Simulation summary

- NbC (P63/mmc): DFT-PBEsol volume 11.0 Å³ per atom; vs observed: NbC (Fm-3m): volume 11.16 Å³/atom (diffraction)
- Ni-Pd-Zn compound NiPdZn<sub>10</sub> (Imm2): MACE-MPA-0 (machine-learned potential) volume 14.0 Å³ per atom
- Y-Al-Sn compound Y<sub>12</sub>AlSn<sub>3</sub> (P4/mmm): MACE-MPA-0 (machine-learned potential) volume 28.6 Å³ per atom
- Fe3As2O8 (P-1), +1% biaxial strain in the (001) plane: DFT-r2SCAN volume 12.7 Å³ per atom
- Ti<sub>2</sub>NbWC<sub>3</sub> (titanium niobium tungsten carbide) (Cm): PET-MAD-S 1.6 (machine-learned potential) volume 11.6 Å³ per atom
- PbTiAs<sub>2</sub>O<sub>8</sub> (C2/m), (010) in-plane biaxial strain of +1.5%: DFT-r2SCAN volume 14.4 Å³ per atom
- Pt-Co-Ni-Al compound Pt<sub>2</sub>CoNiAl<sub>6</sub> (Pm): DFT-PBEsol volume 14.7 Å³ per atom
- Mg<sub>3</sub>Hg<sub>4</sub>Se<sub>2</sub>Te<sub>5</sub> (R3m), at 2 GPa: PET-MAD-S 1.6 (machine-learned potential) volume 31.2 Å³ per atom
- Ag-Cu-Ni-Sn compound Ag<sub>3</sub>Cu<sub>2</sub>NiSn<sub>2</sub> (R3m), at 8 GPa: PET-OMat-S (machine-learned potential) volume 15.6 Å³ per atom
- In<sub>7</sub>Te<sub>10</sub> (indium telluride) (R32), at 6 GPa: DFT-PBEsol volume 30.0 Å³ per atom; vs observed: In7Te10 (R32) at ambient pressure: volume 35.52 Å³/atom (diffraction)
- Sr2Zn2InGa5 (C2): GAM volume 22.9 Å³ per atom
- MgCd<sub>2</sub>Zn<sub>4</sub>Te<sub>7</sub> (magnesium cadmium zinc telluride) (R3m), at 2 GPa: PET-OMat-S+D3(BJ) (machine-learned potential) volume 29.4 Å³ per atom
- RuW<sub>3</sub>Ni<sub>2</sub>Cu<sub>2</sub>Al<sub>8</sub> (Fmmm): BEEF-vdW volume 14.0 Å³ per atom
- B2 WMo: SevenNet-0 (machine-learned potential) volume 16.1 Å³ per atom
- molybdenum diarsenide (Cmc2<sub>1</sub>), (001) in-plane biaxial strain of -2%: DFT-PBEsol volume 16.3 Å³ per atom; vs observed: unstrained MoAs2 (C2): volume 16.77 Å³/atom (diffraction)
- Fe-Co-Pt compound FeCo<sub>4</sub>Pt (F-43m): DFT-HSE06 volume 12.8 Å³ per atom